Simulation summary

With r2SCAN + SOC, we obtain for free carriers (electrons) in double perovskite Ca2NaIO6 a Seebeck coefficient at 600 K (doping 1e+18 per cm³) of -544 μV/K, a Seebeck coefficient at 600 K (doping 1e+19 per cm³) of -347 μV/K, a Seebeck coefficient at 600 K (doping 1e+20 per cm³) of -164 μV/K and a Seebeck coefficient at 600 K (doping 1e+21 per cm³) of -47 μV/K.
Calculations on B1 RbF with r2SCAN yield a volume of 22.4 Å³/atom. Experiment gives it a volume of 22.43 Å³/atom (diffraction).
With r2SCAN, we obtain for TiMnCoGe (F-43m) a strongest infrared line of 276 cm-1, a strongest infrared line's intensity of 2212 km/mol, a total infrared intensity of 5283 km/mol and a highest polar longitudinal frequency of 371 cm-1.
With r2SCAN, we obtain for AlCuY (P-62m) a root mean square Fermi speed of 0.42 ×10⁶ m/s, a coupling weighted logarithmic mean phonon energy of 16 meV, a coupling weighted root mean square phonon energy of 20 meV, a lambda times mean square phonon energy of 170 meV², a phonon energy below which half of lambda lies of 16 meV and a highest phonon energy of 38 meV.
Calculations on holes in BaY2MgO5 (Immm) with HSE06 + SOC yield a Seebeck coefficient at 900 K (doping 1e+18 per cm³) of 842 μV/K, a Seebeck coefficient at 900 K (doping 1e+19 per cm³) of 643 μV/K, a Seebeck coefficient at 900 K (doping 1e+20 per cm³) of 445 μV/K and a Seebeck coefficient at 900 K (doping 1e+21 per cm³) of 248 μV/K.
Calculations on FeCl3 (P312) with r2SCAN+U+rVV10 and HSE06 (remark: signs depend on the cell's orientation) yield a piezoelectric strain coefficient (d14) of 0.0 pC/N and a piezoelectric strain coefficient (d22) of 0.0 pC/N.
Calculations on SiSeS (P21/c) (at 600 K) with r2SCAN+rVV10 yield a median speed (heat carriers along the worst direction) of 1.2 km/s and a median lifetime (heat carriers along the worst direction) of 7.5 ps.
Calculations on InYBa2Se5 (Cmc21) with r2SCAN+rVV10 yield a rms displacement along one axis at 298 K (Ba) of 0.108 Å, a rms displacement along one axis at 298 K (Y) of 0.098 Å, a rms displacement along one axis at 298 K (In) of 0.116 Å and a rms displacement along one axis at 298 K (Se) of 0.106 Å.
Calculations on NiLa4LiO8 (Cmmm) with r2SCAN+U yield an isochoric specific heat at 298 K of 0.383 J/(g K).
With HSE06 + SOC, we obtain for holes in Ba2PCl (R-3m) a Seebeck coefficient at 600 K (doping 1e+18 per cm³) of 818 μV/K, a Seebeck coefficient at 600 K (doping 1e+19 per cm³) of 620 μV/K, a Seebeck coefficient at 600 K (doping 1e+20 per cm³) of 422 μV/K and a Seebeck coefficient at 600 K (doping 1e+21 per cm³) of 226 μV/K.
Calculations on Nd2CuS2O14Te2 (P-1) with r2SCAN yield a nearest neighbours (S–O) of 1.46 Å, a nearest neighbours (Te–O) of 1.89 Å, a nearest neighbours (Cu–O) of 1.94 Å and a nearest neighbours (Nd–O) of 2.39 Å.
Calculations on Sc2Se3 (C2/m) with r2SCAN yield a volume of 24.2 Å³/atom.